Computed values

compound	space group	system	theory	remark	result	observed
Ge2Si5C	Pm	-	PBEsol	-	calculated band-gap energy 0.0 eV	-
kesterite copper zinc tin selenide	I-4	+1.2% biaxial strain in the (001) plane	PBEsol	-	a 5.734 Å; cell parameter along the c axis 11.15 Å; theoretical density 5.680 g/cm³; nearest-neighbor distance averaged over all atoms 2.430 Å; minimum first-shell distance around Sn 2.594 Å; maximum first-shell bond length around tin 2.594 Å	Cu2ZnSnSe4 (tetragonal, I-4): density = 5.657 g/cm³ (single crystal, grown by chemical transport, X-ray density); unstrained Cu2ZnSnSe4 (kesterite, I-4): a = 5.677, c = 11.338 Å (X-ray diffraction)
In2GaAs3	Imm2	-	SevenNet-0 (machine-learned potential)	-	volume 28 Å³ per atom	-
KCuTiN2	P-4m2	+1% biaxial strain in the (001) plane	PBE0	-	calculated lowest direct band-gap energy E_dir 2.997 eV	-
WS2	-	sheet	PBEsol	-	CBM depth below vacuum 3.8 eV	-
Fe2Co3Pt3	P-4m2	+4.5% shear strain between [001] and [100]	PBEsol	-	density of states within about 0.2 eV of the Fermi energy 0.846 states/eV per atom; near-EF spin polarization -43.51 %; highest spin magnetic moment among all atomic sites 2.953 μB; strain energy 11.27 meV/atom; shear component of the stress tensor 6.308 GPa	-
rhombohedral BiAlO3	-	-	r2SCAN+D4	-	hole effective mass (harmonic mean over directions) 1.664 m_e	-
MgW	Cmmm	-3% biaxial strain in the (010) plane, other dimensions held	PET-OMat-S (machine-learned potential)	-	frequency of the lowest Γ-point optical mode (negative values denote imaginary frequencies) 110.9 1/cm	-
rutile-type cobaltous fluoride	-	-3% biaxial strain in the (001) plane	PBEsol	-	highest spin magnetic moment among all atomic sites 2.556 μB; strain energy 11.26 meV/atom; half-trace of the in-plane stress tensor (compression negative) -4.951 GPa	unstrained CoF2 (P42/mnm): ordered moment = 2.57 μB (for Co, at a low temperature)
NbWS2Te2	P3m1	+3% uniaxial strain along [11-20]	PBE+D3(BJ)	-	density of states within about 0.2 eV of the Fermi energy 0.641 states/eV per atom; strain energy 7.412 meV/atom; uniaxial normal stress (compression negative) 3.871 GPa	-
Ge3Si3N8	R-3m	-	PET-OMat-S (machine-learned potential)	without LO-TO splitting	top zone-centre optical mode 853 1/cm	-
LiSbS2	R-3m	+2% uniaxial strain along [11-20]	PBEsol+D3	-	strain energy 2.207 meV/atom; uniaxial normal stress (compression negative) 1.775 GPa	-
α-dirhodium trioxide	-	+1% biaxial strain in the (0001) plane	r2SCAN+D3(BJ)	without LO-TO splitting	top zone-centre optical mode 625 1/cm	-
K4Ni3ZnF12	Im-3m	-	r²SCAN	-	highest spin magnetic moment among all atomic sites 1.760 μB	-
B2 ruthenium monoaluminide	Pm-3m	-	PBE	-	a 3.003 Å; theoretical density 7.853 g/cm³; nearest-neighbor distance averaged over all atoms 2.601 Å; minimum first-shell distance around Ru 2.601 Å; maximum first-shell bond length around ruthenium 2.601 Å	a = 2.992 Å (diffraction), density = 7.87 g/cm³ (CsCl type (B2), theoretical density)
BaCd2P2	P-3m1	-	PBE	-	bulk modulus B 51 GPa	-